Cd₈S₅Se₃ (space group Pm), -0.5% [001] uniaxial strain / LDA / energy relative to the unstrained cell 0.115 meV/atom / uniaxial stress, positive in tension -0.236 GPa
Ge5SSe9 (space group P3m1) / PBE+D3(BJ) / density of states within about 0.4 eV of the Fermi level 0.287 states/eV per atom
Al2NP (space group P-4m2) / MACE-MPA-0 (machine-learned potential) / elastic constant C44 79.85 GPa / Poisson's ratio (Hill average) 0.318 / Vickers hardness (empirical estimate) 7.934 GPa / longitudinal speed of sound in a polycrystal 8.406 km/s / transverse speed of sound in a polycrystal 4.346 km/s / elastic Debye temperature 590.4 K
Ti₃MoN₂ (space group C222₁) / r²SCAN / computed band gap 0.00 eV
ZrTiNbN3 (space group I4mm), +1% biaxial strain in the (001) plane, other dimensions held / PBE / mean distance to the nearest neighbour 2.151 Å / shortest distance from Nb to its first shell of neighbours 2.134 Å / longest distance from Nb to its first shell of neighbours 2.357 Å
W₂Mo₃ (space group C2/m), -0.75% [100] uniaxial strain / r²SCAN / lattice constant a 10.02 Å / lattice constant b 3.166 Å / lattice constant c 7.059 Å / density 13.82 g/cm³ / mean distance to the nearest neighbour 2.727 Å / shortest distance from W to its first shell of neighbours 2.726 Å
Zr₂Nb₃N₅ (space group R3̄m), at p = 1.5 GPa / r²SCAN / volume 11.2 Å³/atom
Co7Ir3 (space group P3m1) / PBE / density 13.34 g/cm³ / mean distance to the nearest neighbour 2.518 Å / lattice constant a 2.630 Å / lattice constant c 20.56 Å / mean distance from the Ir site to its 12 nearest neighbours 2.625 Å
CoPd₂Si₆ (space group Immm) / PBE / volume 15.1 Å³/atom
α-Sn (space group Fd3̄m) / AM05 (remark: without LO-TO splitting) / highest zone-center phonon 184 cm-1 [measured: Sn (alpha (diamond cubic), Fd-3m): highest zone-centre phonon = 196.7 cm⁻¹ (film, 300 K, Raman mapping)]
HfTiO4 (space group I-4m2) / PET-MAD-S 1.6 (machine-learned potential) / volume 12.7 Å³/atom
Mg₃ZnO₄ (space group C2/m), biaxially strained by +1.5% in the (001) plane, cell otherwise fixed / PBE / lowest optical phonon at the zone centre (negative if imaginary) 129.4 cm⁻¹